{"formula": "InTe", "sg": "R3m, no. 160", "case": "-3% (0001) biaxial strain", "xc": "rev-vdW-DF2", "theoretical minimum direct band gap [eV]": 0.665, "experimental value": "unstrained InTe (I4/mcm): band gap = 0.22 eV (polycrystal, optical absorption)"}
{"formula": "PbCdLi2O4", "sg": "I-42m, no. 121", "xc": "r²SCAN", "remark": "doubtful", "directionally averaged hole effective mass (harmonic mean) [m0]": 2.627}
{"formula": "HgHBr", "sg": "P1, no. 1", "case": "at the lattice parameters of HgHI", "xc": "HSE06+D3(BJ)", "theoretical energy band gap [eV]": 2.52}
{"formula": "RhRbCs2F6", "sg": "R-3, no. 148", "xc": "HSE06", "theoretical energy band gap [eV]": 4.71}
{"formula": "Al2In2N3Sb", "sg": "Cm, no. 8", "xc": "PET-MAD-S 1.6 (machine-learned potential)", "Voigt–Reuss–Hill shear modulus [GPa]": 38.70, "isotropic Young's modulus in the Voigt–Reuss–Hill (VRH) scheme [GPa]": 102.3, "Poisson's ratio from the Hill-averaged bulk and shear moduli": 0.322, "polycrystalline P-wave velocity [km s⁻¹]": 5.158, "shear sound speed (polycrystalline) [km s⁻¹]": 2.643, "ΘD (elastic) [K]": 344.4}
{"formula": "CuAg8", "sg": "I4/mmm", "xc": "MACE-MPA-0 (machine-learned potential)", "remark": "without LO-TO splitting", "ω_max(Γ) [cm-1]": 141}
{"formula": "SnMg2O4", "sg": "Pbam, no. 55", "xc": "r²SCAN", "remark": "without LO-TO splitting", "ω_max(Γ) [cm-1]": 704}
{"formula": "Ir5TiP", "sg": "P4/mmm, no. 123", "case": "at the lattice parameters of TiPt5P", "xc": "LDA", "theoretical energy band gap [eV]": 0.00}
{"formula": "GaIn3Ca2Te8", "sg": "Pm, no. 6", "case": "+1.2% (010) biaxial strain", "xc": "GW (G₀W₀@r²SCAN)", "theoretical energy band gap [eV]": 1.67}
{"formula": "TaNaN2", "sg": "R-3m, no. 166", "xc": "PBEsol", "remark": "doubtful", "directionally averaged hole effective mass (harmonic mean) [m0]": 0.343}
{"formula": "ZnCd3O4", "sg": "P-43m, no. 215", "case": "-0.5% (110) biaxial strain", "xc": "MACE-MPA-0+D3(BJ) (machine-learned potential)", "E(ε) − E(0) [meV atom⁻¹]": 0.276, "half-trace of the in-plane stress tensor (compression negative) [GPa]": -0.578}
{"formula": "Sc2S", "sg": "P4/nmm, no. 129", "xc": "HSE03", "mean density of states in a window of roughly ±0.2 eV centred on EF [states/eV per atom]": 0.611}